Computed values

Crystal & Symmetry & System & Theory & Result & measured \\
\hline
1T-HfS$_{2}$ & - & - & HSE06 & calculated bandgap 1.94 eV & band gap 2.0 eV (1T layered) \\
Ga$_{2}$Se$_{3}$ & P3m1 & - & r2SCAN+rVV10 & ρ 5.33 g/cm³; E$_{coh}$ 3.44 eV per atom & Ga2Se3 (phase not stated): cohesive energy 3.37 eV per atom (heats of formation) \\
Sr$_{16}$Ca$_{7}$AlVW$_{7}$O$_{48}$ & P1 & - & r2SCANh & ρ 5.88 g/cm³; energy above the lowest-energy combination of other phases 30 meV atom⁻¹ & - \\
Pt3GeO8 & C2/m & - & r²SCAN & ρ 10.45 g/cm³; energy above the lowest-energy combination of other phases 10 meV atom⁻¹; E$_{coh}$ 4.55 eV per atom & - \\
MgB$_{2}$C$_{2}$ & Pbcn & - & PBEsol & K$_{0}$ 160 GPa & - \\
NaCa4Ag2Te6 & P-3m1 & (01-13) surface & r²SCAN & E$_{surf}$ 0.34 J/m² & - \\
B$_{2}$F$_{4}$ & P2$_{1}$/c & - & r2SCAN+rVV10 & volume 12.4 Å3/atom & volume 14.07 Å³/atom (diffraction) \\
chalcopyrite ZnSnP$_{2}$ & - & - & r2SCAN+rVV10 & weighted surface energy of the Wulff shape 1.00 J/m²; proportion of the equilibrium particle surface occupied by the dominant facet type 34 %; flatness of the equilibrium crystal shape 1; Wulff shape elongation 1.06; sphericity Ψ of the equilibrium particle shape 0.97; 5 nm particle formation energy -0.091 eV per atom & - \\